Computed values

* SnCdK2Br6 (space group R3, #146): r2SCAN+SOC valence-band spin splitting 0.00 meV, spin-orbit-induced spin splitting in the conduction band 0.00 meV
* AlGaCu2S4 (space group I-42m, #121): r²SCAN bulk modulus K 88 GPa
* La4Co3O10 (space group P21/c): r2SCAN+U normalized volume derivative of the magnetic moment, (V/M)(dM/dV) 0.62, bulk modulus −V(∂P/∂V) 155 GPa
* Ce2Si2O7 (space group P2_1/c, #14): r2SCAN+U net spin moment 0.18 μ_B/atom
* AgBa2N (space group R3m, #160): r2SCAN+rVV10 closest Ba–N contact distance 2.74 Å, closest Ba–Ag contact distance 3.46 Å
* Ac2RbI7 (space group Cmmm, #65): r2SCAN+rVV10 centre of gravity of the occupied I 5p states with respect to the top of the valence band -1.66 eV
* W3Si4 (space group I4/mmm, #139): r²SCAN reflectance at 450 nm 47 %, reflectance at 550 nm 50 %, reflectance at 633 nm 51 %, reflectance at 650 nm 51 %
* Ag2PO4 (space group P2_1/m, #11): HSE06 maximum absolute local magnetic moment on Ag (atomic-sphere integration) 0.30 μ_B, maximum absolute local magnetic moment on O (atomic-sphere integration) 0.16 μ_B
* In7GaSn4 (space group C2/m): r²SCAN interband imaginary permittivity ε″ at 3 eV 7.4, interband imaginary permittivity ε″ at 5 eV 2.2
* AlBiS (space group C2/m, #12): r2SCAN+rVV10 reflectance at 450 nm 32 %, reflectance at 550 nm 48 %, reflectance at 633 nm 48 %, reflectance at 650 nm 48 %
* KTlZnI4 (space group P21/m): r2SCAN+rVV10 enthalpy of formation -0.98 eV per atom
* Cd2HgTe3 (space group Cmc2_1, #36): r2SCAN+SOC r2SCAN band gap with spin-orbit coupling 0.44 eV
* Ga3PdMg4 (space group Pmm2, #25): r²SCAN maximum ρλ over the transport axes 31.0 ×10⁻¹⁶ Ω m²
* Zn3P2S8 (space group P-4n2, #118): HSE06 theoretical smallest direct band-gap energy Eg,dir 3.46 eV, theoretical SOC-corrected band gap 3.46 eV [expt.: band gap 3.12 eV (optical)]
* Cd2HF10P (space group P-1, #2): HSE06 theoretical smallest direct band-gap energy Eg,dir 6.33 eV, theoretical SOC-corrected band gap 6.32 eV
* GdTlSiS4 (space group P2_1, #4): r2SCAN+rVV10 theoretical smallest direct band-gap energy Eg,dir 2.91 eV, theoretical SOC-corrected band gap 2.66 eV
* CoTlLiF6 (space group P4_2nm, #102): r2SCAN+U theoretical smallest direct band-gap energy Eg,dir 1.81 eV, theoretical SOC-corrected band gap 1.82 eV
* PtCo2S4 (space group Fd-3m, #227): r²SCAN 400–700 nm absorption cross section per volume of a sphere in water in the small-particle limit 16 μm²/μm³, 700–1350 nm absorption cross section per volume of a sphere in water in the small-particle limit 6.5 μm²/μm³
* alpha-MnMoO4-type CrVO4 (space group C2/m): HSE06 theoretical smallest direct band-gap energy Eg,dir 3.73 eV
* Ga2CuNi3 (space group P-3m1, #164): r²SCAN 4p orbital population per Ga atom (occupied states) 2.6, Ga 4p-band center vs. EF (occupied states) -4.43 eV
* GaNiY2 (space group P2_1/m, #11): r²SCAN average net Bader charge per Y atom 1.51 e, average net Bader charge per Ni atom -1.59 e, average net Bader charge per Ga atom -1.43 e
* Np2CdLiO8 (space group Cmm2, #35): r2SCAN+U average net Bader charge per Li atom 0.93 e, average net Bader charge per Cd atom 1.43 e, average net Bader charge per Np atom 2.90 e, average net Bader charge per O atom -1.02 e
* La2Zn3Al5 (space group P-4m2): r²SCAN 400–700 nm absorption cross section per volume of a sphere in water in the small-particle limit 13 μm²/μm³, 700–1350 nm absorption cross section per volume of a sphere in water in the small-particle limit 3.7 μm²/μm³
* RhV3N (space group Pm-3m, #221): r²SCAN DOS(EF) 0.66 per eV per atom